First-principles data

| formula | symmetry | experimental value | method | result |
|---|---|---|---|---|
| monoclinic C8H6MoO3 | P21/c | - | hybrid DFT (HSE06) | calculated direct gap Eg^dir 4.48 eV; calculated energy gap including spin-orbit interaction 4.47 eV |
| triclinic C8H10ClN3O | P-1 | - | r2SCAN+rVV10 | elastic modulus c11 29.4 GPa; elastic modulus c12 14.4 GPa; elastic modulus c13 13.0 GPa; elastic modulus c22 17.3 GPa; elastic modulus c23 10.4 GPa; elastic modulus c33 19.4 GPa |
| tetragonal Tl2MgF4 | I4/mmm | - | DFT (r2SCAN) | mean atoms-in-molecules (AIM) charge on Tl 0.86 e; mean atoms-in-molecules (AIM) charge on Mg 1.79 e; mean atoms-in-molecules (AIM) charge on F -0.88 e |
| trigonal MgTa2O6 | P321 | MgTa2O6 (P42/mnm): refractive index = 2.07 (in the basal plane, direct focusing in a polarizing microscope), refractive index = 2.18 (along c, direct focusing in a polarizing microscope) | r2SCAN shifted to the HSE06 gap | RI at 589 nm (polarization ⊥ c) 2.14; c-axis refractive index at 589 nm 2.23 |
| triclinic RbC2N7O6 | P-1 | - | DFT (r2SCAN) | formation enthalpy -0.08 eV/atom |
| tetragonal Mg2Ir2Ga | P4/mbm | - | DFT (r2SCAN) | R(450 nm) 48 %; R(550 nm) 60 %; R(633 nm) 55 %; R(650 nm) 53 % |
| tetragonal Pd4Bi3 | I4/mmm | - | DFT (r2SCAN) | volume per atom 20.1 Å³/atom |
| triclinic VBO4 | P-1 | - | r2SCAN shifted to the HSE06 gap | 589 nm refractive index along an indicatrix axis inclined at 40° to b 2.06; refractive index at 46° from [001] at a wavelength of 589 nm 2.07; RI at 589 nm (vibration direction 34° from a) 2.10 |